{"compound": "rhombohedral LuHf3NiIr3Bi4", "space_group": "R3m, #160", "method": "r2SCAN+rVV10", "atomic volume [Å³ per atom]": 21.7}
{"compound": "monazite-type CaSO4", "method": "r2SCAN", "atomic volume [Å³ per atom]": 12.8, "observed": "CaSO4 (Cmcm): volume 12.76 Å³/atom (diffraction)"}
{"compound": "CaPd6AgN", "space_group": "F-43m", "method": "r2SCAN", "atomic volume [Å³ per atom]": 15.2}
{"compound": "rhombohedral LaFe6Pd2InSb24", "space_group": "R-3, #148", "method": "r2SCAN", "atomic volume [Å³ per atom]": 23.0}
{"compound": "V6Si5", "space_group": "Ibam", "method": "r2SCAN", "atomic volume [Å³ per atom]": 12.9, "observed": "volume 13.22 Å³/atom (diffraction)"}
{"compound": "CsIn2SbAs", "space_group": "Pnma", "method": "r2SCAN+rVV10", "atomic volume [Å³ per atom]": 31.9}
{"compound": "tetragonal ZnBe3Te4", "space_group": "I-42m, #121", "method": "r2SCAN+rVV10", "atomic volume [Å³ per atom]": 23.7}
{"compound": "WRe2B", "space_group": "Cmcm", "method": "r2SCAN", "atomic volume [Å³ per atom]": 12.6}